DFT results

crystal & symmetry & system & lab value & method & remark & result \\
\hline
ScBi5Ga2O2 & I4/mmm & - & - & DFT-HSE06 & - & average DOS within approximately ±0.4 eV of the Fermi level 0.453 states/eV per atom; highest Γ-point phonon frequency of the simulation cell 566.0 cm^-1 \\
Al2PSb & Cm & - & - & DFT-PBEsol & doubtful & direction-averaged optical dielectric constant 10.42; directionally averaged long-wavelength refractive index 3.228 \\
RuSn2 & I4/mcm & - & - & WC & - & average DOS within approximately ±0.4 eV of the Fermi level 0.681 states/eV per atom \\
Ag2MnSbS4 & I-42m & - & - & DFT-PBEsol & - & average DOS within approximately ±0.4 eV of the Fermi level 0.300 states/eV per atom; electron spin polarization in an energy window around EF 67.83 %; highest Γ-point phonon frequency of the simulation cell 314.6 cm^-1; maximum site-projected spin moment 3.515 μ_B \\
silicon(IV) selenide & Ibam & at 2 GPa & SiSe2 (phase not stated) at ambient pressure: band gap = 2.4 eV & QSGW & - & calculated energy band gap 3.23 eV \\
Ca2RhCuGa & Imm2 & at 0.5 GPa & - & DFT-r2SCAN & without LO-TO splitting & highest optical phonon frequency at Γ 233 cm^-1 \\
lithia & P4_2/mnm & +1.5% uniaxial strain along [100], other dimensions held & - & DFT-PBEsol & - & strain energy per atom 0.485 meV atom⁻¹; uniaxial tensile stress (negative in compression) 1.159 GPa \\
CuCOBr & Pmn21 & - & - & r2SCAN+D3(BJ)+SOC & - & calculated Eg^dir 2.899 eV \\
Ag2AuSn2 & P3m1 & at 3 GPa & - & DFT-r2SCAN & - & a-axis length 4.566 Å; density 10.13 g/cm^3 \\
Ni2AgAl3 & P2/m & - & - & DFT-HSE06 & - & average DOS within approximately ±0.4 eV of the Fermi level 0.233 states/eV per atom \\
LuSbO4 & P2/c & - & - & DFT-PBEsol & - & softest optical mode frequency at q = 0 (negative if unstable) 90.74 cm^-1; direction-averaged optical dielectric constant 4.474; directionally averaged long-wavelength refractive index 2.115 \\
magnesium metavanadate & C2/m & -1.2% uniaxial strain along [100] & - & DFT-PBEsol & doubtful: a label or description may not fit the structure that was computed & softest optical mode frequency at q = 0 (negative if unstable) 100.2 cm^-1; direction-averaged optical dielectric constant 4.139 \\
W3In & Pm-3n & - & - & DFT-HSE06 & - & E_form 0.44 eV atom⁻¹ \\
WC-type zirconium monosulfide & - & -2% biaxial strain in the (10-10) plane & unstrained ZrS (P4/nmm): volume = 19.88 Å³/atom (diffraction) & DFT (LDA) & - & volume per atom 16.7 A^3/atom \\
TiAlSi & P3_212 & - & - & DFT-HSE06 & doubtful: it includes the strain energy of another functional's geometry & E_form -0.35 eV atom⁻¹ \\
Ge2Si3 & Imm2 & - & - & DFT-r2SCAN & - & a-axis length 3.907 Å; unit-cell edge length b 3.909 Å; lattice constant c 27.62 Å; density 3.614 g/cm^3; nearest-neighbor distance averaged over all atoms 2.385 Å \\
anti-rutile dititanium nitride & - & - & density = 4.913 g/cm³ (X-ray density), a = 4.945, c = 3.034 Å (rutile) & DFT-PBEsol & - & density 5.049 g/cm^3; nearest-neighbor distance averaged over all atoms 2.058 Å; a-axis length 4.903 Å; lattice constant c 3.003 Å; Ti-site bond length averaged over the 3 nearest neighbours 2.058 Å \\
Zr3O4 & I4/mmm & - & - & rVV10 & - & average DOS within approximately ±0.2 eV of the Fermi level 0.215 states/eV per atom \\
MgCuZn & I4mm & - & - & DFT (LDA) & - & E_form -0.10 eV atom⁻¹ \\
Lu2GaAl2N5 & I-4m2 & - & - & DFT-r2SCAN & - & E_form -1.33 eV atom⁻¹ \\
SnGeSi2O8 & Cmm2 & - & - & DFT-PBEsol & - & CBM effective mass 0.31 mₑ \\
HfZrS3Te & Cm & - & - & vdW-DF-C09 & doubtful: it includes the strain energy of another functional's geometry & E_form -1.58 eV atom⁻¹ \\
HfPbO4 & Pmmm & - & - & DFT-PBEsol & - & bulk elastic modulus 180 GPa \\
CaSnS2 & P4/mmm & -1.5% biaxial strain in the (001) plane & - & B3LYP & - & volume per atom 24.4 A^3/atom \\